Calculated properties

Formula	Space group	expt.	Theory	G-modulus [GPa]	Modulus of elasticity in tension [GPa]	Poisson ratio (ν)	Volumetric mass density [g/cm3]	Bulk modulus [GPa]	Ranganathan–Ostoja-Starzewski anisotropy index
Mg$_3$Pd$_2$In	P4/mmm	-	DFT-r2SCAN	25.9	69.5	0.34	6.19	72.4	2.4
Ca$_2$Mg$_3$In	R$\bar{3}$m	-	DFT-r2SCAN	24.8	60.3	0.22	2.73	35.5	0.28
Fe$_2$PtO$_6$	Pnnm	-	r2SCAN+U	67.0	169	0.26	6.89	107	0.90
Co$_2$Pt$_3$Cu	P4/mmm	-	DFT-r2SCAN	94.3	249	0.32	15.9	226	0.84
Rb$_2$CeUN$_4$	P2/m	-	DFT-r2SCAN	38.5	101	0.31	6.80	84.0	1.9
SrCu$_3$Au$_2$	P6/mmm	-	DFT-r2SCAN	37.2	99.2	0.33	10.3	96.9	0.13
MnSeO$_4$	Pmn2$_1$	MnSeO4 (α, NiSO4 type, Cmcm): density 4.311 g/cm³ (X-ray density)	r2SCAN+U	31.7	82.5	0.30	4.32	67.9	0.17
LaY$_3$Sc$_4$O$_{12}$	Pm	-	DFT-r2SCAN	87.3	225	0.29	5.15	174	0.10
Ag$_{25}$Bi$_3$O$_{18}$	P$\bar{3}$	-	DFT-r2SCAN	12.8	36.6	0.43	8.21	84.0	0.63
SrCa$_3$Ni	Pm$\bar{3}$m	-	DFT-r2SCAN	13.8	34.8	0.26	2.44	24.1	0.05
Sr$_4$RhPt	C2/c	-	DFT-r2SCAN	13.3	35.0	0.31	5.54	30.8	1.8
Ti$_4$GeN$_2$	Cmcm	-	DFT-r2SCAN	115	289	0.26	5.63	201	0.32
Ti$_2$VO$_2$(PO$_4$)$_2$	P2$_1$/c	-	r2SCAN+U	63.4	159	0.26	3.49	103	0.44
DyPtAs	P63/mmc	-	DFT-r2SCAN	50.1	133	0.32	12	118	0.35
YPdPt4	F-43m	-	DFT-r2SCAN	80.3	212	0.32	15.5	195	0.14
HfNbMn$_4$	F$\bar{4}$3m	-	DFT-r2SCAN	88.5	199	0.13	8.77	89.2	0.01
cubic sodium bromate (NaBrO3)	P213	shear modulus 16.69 GPa (cubic, single crystal, 300 K, Hill average of single-crystal constants, adiabatic, ultrasonic pulse), Poisson's ratio 0.265 (cubic, single crystal, 298 K, Hill average of single-crystal constants, adiabatic, ultrasonic pulse), density 3.339 g/cm³ (cubic, single crystal, 298 K), bulk modulus 30.8 GPa (298 K, adiabatic)	DFT-r2SCAN	18.8	47.3	0.26	3.38	32.6	0.09
Sr$_3$GeO$_5$	I4cm	-	DFT-r2SCAN	51.3	127	0.24	5.18	82.1	0.29
FePSe	P2$_1$/c	density 6.2 g/cm³ (arsenopyrite type, 298 K, X-ray density)	DFT-r2SCAN	127	297	0.17	6.36	149	0.31
pyrochlore Gd$_2$Ge$_2$O$_7$	-	Gd2Ge2O7 (phase not stated): density 6.7 g/cm³	DFT-r2SCAN	116	295	0.27	7.58	210	0.00
C$_8$H$_8$N$_2$S	P$\bar{1}$	-	r2SCAN+rVV10	5.9	15.2	0.28	1.46	10.9	5.5
Mg$_5$Pd$_4$In	P4/mmm	-	DFT-r2SCAN	29.2	78.1	0.34	6.45	80.9	1.4
V$_5$W$_5$Si$_6$	Cm	-	DFT-r2SCAN	140	352	0.26	10.2	245	0.07
ordered Sr$_{0.625}$Ca$_{0.375}$Te	R$\bar{3}$m	-	r2SCAN+rVV10	24.5	60.7	0.24	4.67	38.4	0.82
MgZnW$_2$N$_4$	P$\bar{3}$m1	-	DFT-r2SCAN	155	393	0.27	10.9	283	0.97
Ca$_3$Cu$_4$Zn$_4$	I$\bar{4}$3m	-	DFT-r2SCAN	27.6	72.8	0.32	5.07	66.9	0.07
CaCuO$_2$	Cmcm	CaCuO2 (P4/mmm): bulk modulus 96 GPa	DFT-r2SCAN	52.5	137	0.30	4.52	101	3.7
Ca$_3$Fe$_2$Cu$_2$As$_4$	P2/c	-	DFT-r2SCAN	44.4	110	0.24	5.02	69.8	0.15
ScWO$_4$	Cmmm	-	r2SCAN+U	102	264	0.30	6.93	213	1.6
Tm2NiAs2	P63/mmc	-	DFT-r2SCAN	55.3	142	0.28	9.22	105	0.16
Ca$_2$CuZn$_6$	P$\bar{3}$m1	-	DFT-r2SCAN	16.8	46.2	0.38	5.53	62.9	11
AsP$_5$	Cm	-	r2SCAN+rVV10	25.6	60.8	0.19	3.07	23.5	3.8